Calculated properties

formula & symmetry & method & bulk modulus [GPa] & measured \\
\hline
monoclinic calcium metavanadate & C2/m, no. 12 & r2SCAN+U & 34 & bulk modulus 49.1 GPa (powder, high-pressure synchrotron X-ray diffraction) \\
MgGa2Te2S2 & P-3m1 & r2SCAN+rVV10 & 33 & - \\
monoclinic V₂NbC & C2/m, no. 12 & DFT (r2SCAN) & 214 & - \\
orthorhombic Ni₃GeS & Pmc2₁, no. 26 & r2SCAN+rVV10 & 144 & - \\